{"compound": "La2O", "space_group": "P4/mmm, No. 123", "system": "(110) slab, slab thickness = 10.2 Å", "method": "BLYP", "density of states within about 0.2 eV of the Fermi energy [states/eV per atom]": 1.039}
{"compound": "Mg2Ir2LiZn3", "space_group": "C222", "method": "PET-OMAD-S (machine-learned potential)", "incompressibility [GPa]": 120}
{"compound": "ordered Si0.5Ge0.4Sn0.1", "space_group": "Cm, No. 8", "system": "neutral point defect Sn_Ge (next to 2 Ge, 1 Si and 1 Sn), 30-atom supercell, referenced to the pure elements", "method": "PBEsol", "defect formation enthalpy ΔH_f [eV]": 0.33}
{"compound": "MnSb2", "space_group": "Pa-3", "method": "SevenNet-0 (machine-learned potential)", "remark": "without LO-TO splitting", "highest-frequency Γ mode without LO–TO splitting [1/cm]": 203}
{"compound": "molybdenum trichloride oxide", "space_group": "P2_1/c, No. 14", "method": "LDA", "maximum local spin moment [μ_B]": 0.777}
{"compound": "InGaP2", "space_group": "P3m1", "system": "(11-20) surface, 8.0 Å film", "method": "r²SCAN+D4", "theoretical E_gap [eV]": 1.97, "experiment": "bulk InGaP2 (phase not stated): band gap = 1.86 eV (lattice-matched to GaAs; varies with ordering)"}
{"compound": "Y5Sc4Rh4", "space_group": "I4/m", "system": "(101) surface, 11.8 Å film", "method": "HSE06", "density of states within about 0.2 eV of the Fermi energy [states/eV per atom]": 0.559}
{"compound": "ZrInAl2", "space_group": "I-4m2, No. 119", "system": "(100) slab, slab thickness = 6.0 Å", "method": "r2SCAN", "WF [eV]": 4.17}
{"compound": "PdAgTl2Cl6", "space_group": "Fm-3m, No. 225", "system": "point defect Zn_Tl, 1/8 substitution", "method": "PBEsol", "energy of substitution [eV]": 2.80}
{"compound": "Ir3Ge", "space_group": "I4/mcm, No. 140", "system": "(101) slab, slab thickness = 8.8 Å", "method": "r²SCAN+SOC", "density of states within about 0.2 eV of the Fermi energy [states/eV per atom]": 0.774}
{"compound": "Ba2Sr3In5Sn", "space_group": "P-6m2, No. 187", "system": "neutral point defect In_Sr (5-fold site), 33-atom supercell, referenced to the pure elements", "method": "PBEsol", "defect formation enthalpy ΔH_f [eV]": 1.19}
{"compound": "Mo3RuCo2Si3", "space_group": "P3m1, No. 156", "method": "MACE-MPA-0 (machine-learned potential)", "enthalpy of formation [eV per atom]": -0.03}
{"compound": "MgCdSeTe", "space_group": "Cc, No. 9", "system": "(010) slab, slab thickness = 8.8 Å", "method": "TM", "theoretical E_gap [eV]": 2.21}
{"compound": "CuSbAs2", "space_group": "I-42d, No. 122", "system": "point defect Ge_Sb, 1/8 substitution", "method": "HSE06", "density of states within about 0.4 eV of the Fermi energy [states/eV per atom]": 0.138}
{"compound": "SrPb2Ti3O9", "space_group": "Pm, No. 6", "system": "neutral point defect V_O (site 6 of 9), 30-atom supercell, referenced to the pure elements", "method": "r²SCAN+rVV10", "defect formation enthalpy ΔH_f [eV]": 5.51}
{"compound": "Pt2PdIn4", "system": "slab cut parallel to the (10-11) plane, slab thickness of about 7 Å, indexed in the ordered cell, In atoms nearest the surface replaced with Al", "method": "r2SCAN", "WF [eV]": 4.45}
{"compound": "Au2AgIn2", "space_group": "Pmmn, No. 59", "system": "neutral point defect In_i, simulation box of 30 atoms", "method": "PBEsol", "density of states within about 0.4 eV of the Fermi energy [states/eV per atom]": 0.318}
{"compound": "Ca3FeN3", "space_group": "Cmcm, No. 63", "system": "(001) slab, slab thickness = 12.4 Å", "method": "HSE06", "maximum local spin moment [μ_B]": 2.544}
{"compound": "Cu2ZnSiSSe3", "space_group": "Cm, No. 8", "method": "HSE06", "theoretical E_gap [eV]": 1.78}
{"compound": "Au4Si", "space_group": "I-42m, No. 121", "system": "(110) slab, slab thickness = 12.0 Å", "method": "HSEsol", "density of states within about 0.2 eV of the Fermi energy [states/eV per atom]": 0.097}
{"compound": "YSc3Al2N6", "space_group": "P2/m", "system": "neutral Y-on-Sc antisite (site 2 of 2), 24-atom cell", "method": "HISS", "theoretical widest DOS gap near the Fermi level E_F [eV]": 1.890, "theoretical energy gap between occupied and unoccupied states [eV]": 1.890}
{"compound": "ordered LaP0.25Sb0.75", "space_group": "Cmmm, No. 65", "method": "MGGAC", "density of states within about 0.4 eV of the Fermi energy [states/eV per atom]": 0.096}
{"compound": "In3Al2Ga2P2As5", "space_group": "Cm, No. 8", "method": "r2SCAN", "enthalpy of formation [eV per atom]": -0.47}
{"compound": "Hf2AlC MAX phase", "system": "(11-20) slab, slab thickness = 6.5 Å", "method": "HSE12", "density of states within about 0.2 eV of the Fermi energy [states/eV per atom]": 0.395}
{"compound": "La3Ga2Ge4", "system": "slab cut parallel to the (001) plane, roughly 8 angstroms thick, using the ordered phase's crystallographic axes", "method": "HSE06", "theoretical E_gap [eV]": 0.00}
{"compound": "hexagonal tantalum disilicide", "method": "r2SCAN", "elastic constant C33 [GPa]": 494.1, "elastic constant C44 [GPa]": 148.6, "VRH Poisson's ratio": 0.189, "longitudinal wave velocity of the polycrystalline aggregate [km s⁻¹]": 6.647, "polycrystalline transverse sound velocity [km s⁻¹]": 4.119, "Debye temperature derived from elastic moduli [K]": 555.6, "experiment": "C33 = 476.7 GPa (at room temperature, by resonant ultrasound spectroscopy), C44 = 143.7 GPa (295 K, resonant ultrasound spectroscopy), Poisson's ratio = 0.19 (295 K, resonant ultrasound spectroscopy), Debye temperature = 465 K (calorimetric, low-temperature specific heat)"}
{"compound": "RuCo2Ag", "space_group": "P3m1", "system": "(11-20) surface, 7.9 Å film", "method": "PBEsol", "WF [eV]": 4.44}
{"compound": "LiSrP", "space_group": "P4/nmm, No. 129", "system": "neutral point defect V_Li, simulation box of 24 atoms", "method": "HSE06", "theoretical widest DOS gap near the Fermi level E_F [eV]": 1.579, "theoretical energy gap between occupied and unoccupied states [eV]": 0.000}
{"compound": "Sr2Bi2O5", "space_group": "P2_1/m, No. 11", "method": "optPBE-vdW", "theoretical widest DOS gap near the Fermi level E_F [eV]": 2.432, "theoretical energy gap between occupied and unoccupied states [eV]": 2.432}
{"compound": "Zr2FeIn", "system": "(110) film, about 9 Å thick (on the ordered crystal's own axes), with Al for the outermost In", "method": "BEEF-vdW", "density of states within about 0.2 eV of the Fermi energy [states/eV per atom]": 0.771}
{"compound": "scandium sesquiselenide", "space_group": "P2_1/m, No. 11", "system": "(100) slab, slab thickness = 13.0 Å", "method": "HISS", "theoretical E_gap [eV]": 2.06, "experiment": "bulk Sc2Se3 (Fddd): band gap = 2.13 eV"}
{"compound": "MgPb2Sn2Se5", "space_group": "Imm2", "method": "HSEsol", "electron effective mass [m0]": 0.18}